Computed values

When unstrained BaF2 (Fm-3m) is measured, the smallest direct gap is 11.0 eV (far-UV reflectance). Calculations on cubic BaF2 in Fm-3m (+1.5% uniaxial strain along [110]) with HSE06@PBE yield a calculated direct gap E_g,dir of 8.943 eV.

As measured, BN (hexagonal (h-BN), P63/mmc) has a smallest direct gap of 6.45 eV (film, doped, 300 K, photocurrent excitation spectroscopy). Calculations on c-boron nitride (+1% (001) biaxial strain) with HSE06@PBE yield a calculated direct gap E_g,dir of 10.38 eV.

Calculations on CuS2Sb in P3m1 with PBE yield a Debye temperature from elastic wave velocities of 286.3 K.

Measurements on Hf (P63/mmc) find a band gap of 0 eV (hcp, a metal, no gap). With PBEsol, we obtain for hcp hafnium in P63/mmc a calculated E_gap of 0.00 eV.

Calculations on CsCl-type CaHg in Pm-3m with LDA yield a mean density of states in a window of roughly ±0.2 eV centred on E_F of 0.569 states/eV per atom, a Fermi velocity averaged over the Fermi surface of 7.564 10⁵ m/s, a Hill-averaged shear modulus G_H of 25.66 GPa, an E_Hill of 65.69 GPa, a C11 of 71.49 GPa and a C12 of 38.83 GPa.

Calculations on lutetium indium nitride (Lu2InN3) in P-3m1 with PET-MAD-S 1.6 (machine-learned potential) yield a C44 of 88.51 GPa, a Poisson's ratio ν_H in the Hill approximation of 0.239, an aggregate compressional wave velocity V_P of 5.459 km/s, a transverse elastic wave velocity in the polycrystal of 3.198 km/s and a Debye temperature from elastic wave velocities of 449.8 K.

In the lab, PtV3 (Pm-3n) shows a volume of 13.89 Å³/atom (diffraction). Calculations on Cr3Si-type PtV3 with r²SCAN yield an atomic volume of 13.7 Å³/atom.